TaNbMo₈ (P4/m), 1/1 superlattice | SG4 | energy of formation -0.09 eV per atom
PtGe₂ (Pnnm) | LDA (remark: doubtful: it includes the strain energy of another functional's geometry) | energy of formation -0.38 eV per atom
YScTa₂Ir₄Sb₄ (Pm), 1/1 superlattice | GGA-PBEsol | energy of formation -0.76 eV per atom
Nb2RuCo3 (R-3m) | GGA-PBEsol | energy of formation -0.16 eV per atom
Pb2Sn2TeSSe2 (Cm), 1 + 1 superlattice | rev-vdW-DF2 | energy of formation -0.47 eV per atom
ScCoC₂ (Amm2) | rVV10 (remark: doubtful: it includes the strain energy of another functional's geometry) | energy of formation -0.36 eV per atom
MnFeIr4Co2 (Pmmm), 2 + 2 superlattice | GGA-PBEsol (remark: not the ground state; doubtful) | energy of formation -0.07 eV per atom
Co₂Ir₂Rh (P4/n), 2/2 superlattice | PET-OMat-S (machine-learned potential) | volume 13.1 Å³ per atom
Cd4S2SeTe (I-4) | HSE | density 5.227 g/cm³ | mean distance to the nearest neighbour 2.606 Å | lattice constant a 6.122 Å | lattice constant c 12.21 Å | mean distance from Cd to its 4 nearest neighbours 2.652 Å
AgCu (R3̄m) | WC | volume 14.3 Å³ per atom
Ba₄ZnCd (P4/mmm), 1/1 superlattice | GGA-PBEsol | density of states within about 0.4 eV of the Fermi level 0.999 states/eV per atom
Y₂CuAgO₄ (P6̄m2), 1/1 superlattice | BEEF-vdW | volume 16.5 Å³ per atom
Zn₂Pt₃ (R3̄m) | MS1 | calculated band gap 0.00 eV
L10 CoPt (P4/mmm) | LDA | density of states within about 0.4 eV of the Fermi level 1.290 states/eV per atom | spin polarisation near the Fermi level -42.79 % | largest spin moment on one atom 1.750 μB [experiment: ordered moment 1.7 μB (for Co, on a powder)]
Sr₂SiGeO₆ (P4/mmm), 1/1 superlattice | r²SCAN | volume 10.4 Å³ per atom
Mg₂RuAg (P4/mmm) | rev-vdW-DF2 | density of states within about 0.4 eV of the Fermi level 0.548 states/eV per atom